## Zn2GdSi2 (I4/mmm)
r2SCAN results
remark: doubtful: it includes the strain energy of another functional's geometry
formation energy: -0.36 eV per atom

## RuMnAs2P2 (P2), 2/2 superlattice
PET-OMat-S (machine-learned potential) results
formation energy: -0.37 eV per atom

## MgCa2Ba (P4mm)
MACE-MPA-0 (machine-learned potential) results
formation energy: -0.02 eV per atom

## IrNiTa2P2 (Pmn2_1), 2/2 superlattice
r2SCAN results
formation energy: -0.72 eV per atom

## CuGeAsS (R3m)
LDA results
remark: doubtful: it includes the strain energy of another functional's geometry
formation energy: -0.23 eV per atom

## cubic BaPbO3 (Pm-3m)
r2SCAN results
formation energy: -1.90 eV per atom

## Pd4Pt4WMo (P2_1/m), 2/2 superlattice
MACE-MPA-0 (machine-learned potential) results
formation energy: -0.21 eV per atom

## TiPdAu (Cmme), 2 + 2 superlattice
r2SCAN results
formation energy: -0.61 eV per atom

## MgGeSbAs (I2_12_12_1), 3/3 superlattice
HSE06 results
formation energy: -0.23 eV per atom

## InAgTe2 (Pmn2_1)
SOGGA results
remark: doubtful: it includes the strain energy of another functional's geometry
formation energy: -0.12 eV per atom
lab value: InAgTe2 (I-42d): formation enthalpy -115 kJ/mol (at 298 K, by electromotive force measurements)

## Cu2As2SeS (Pmc21), 1 + 1 superlattice
MACE-MPA-0 (machine-learned potential) results
formation energy: -0.16 eV per atom

## AgRhW2 (P4/mmm)
r2SCAN results
formation energy: 0.42 eV per atom

## GaTi2C (R3m)
r2SCAN results
formation energy: -0.85 eV per atom

## GaIr2W (P4/mmm)
HSE06 results
remark: doubtful: it includes the strain energy of another functional's geometry
formation energy: -0.49 eV per atom

## Cs2CeI5Br (Cm)
r2SCAN results
formation energy: -1.81 eV per atom

## BaAgSb (P63/mmc)
PET-MAD-S 1.6 (machine-learned potential) results
formation energy: -0.94 eV per atom

## Cu4AuAg (Amm2), 1/1 superlattice
BLYP results
remark: doubtful: it includes the strain energy of another functional's geometry
formation energy: 0.08 eV per atom

## KRbBr2F2 (Cmme), 2 + 2 superlattice
r2SCAN results
formation energy: -2.03 eV per atom

## Ta2ZrTiGe2 (I4mm)
PBEsol results
formation energy: -0.59 eV per atom

## InScTe2 (R3m)
r2SCAN results
remark: doubtful: it includes the strain energy of another functional's geometry
formation energy: -0.98 eV per atom

## TaMgCaN3 (C2)
HSE06 results
formation energy: -1.20 eV per atom

## ScLiS2 (P3m1)
r2SCAN results
formation energy: -2.01 eV per atom

## CoScB2 (Amm2)
WC results
remark: doubtful: it includes the strain energy of another functional's geometry
formation energy: -0.34 eV per atom

## Zn2Sc3Y3N2 (R-3m), 1/1 superlattice
PET-MAD-S 1.6 (machine-learned potential) results
formation energy: -0.98 eV per atom

## cubic perovskite SrSiO3
PBEsol results
formation energy: -2.92 eV per atom
lab value: SrSiO3 (C2/c): formation enthalpy -1633.9 kJ/mol (298 K)

## Cu3Al (Pmmn)
PBEsol results
formation energy: -0.21 eV per atom
lab value: Cu3Al (phase not stated): formation enthalpy -16.8 kcal/mol (298 K)

## B2 InRh
PBEsol results
formation energy: -0.42 eV per atom

## PbIn2ZnSr (I4mm)
PET-OMat-S (machine-learned potential) results
formation energy: -0.26 eV per atom

## InMg2CaO (P4/mmm)
AM05 results
remark: doubtful: it includes the strain energy of another functional's geometry
formation energy: -1.14 eV per atom

## NbMgCaN3 (C2)
MS-B86bl results
remark: doubtful: it includes the strain energy of another functional's geometry
formation energy: -0.94 eV per atom

## Pd3Hf (Pm-3m)
HSE06 results
remark: doubtful: it includes the strain energy of another functional's geometry
formation energy: -1.03 eV per atom
lab value: Pd3Hf (P63/mmc): formation enthalpy -354 kJ/mol, or -0.917 eV per atom

## MgPd3Cu2 (P-3m1)
LAK results
remark: doubtful: it includes the strain energy of another functional's geometry
formation energy: -0.33 eV per atom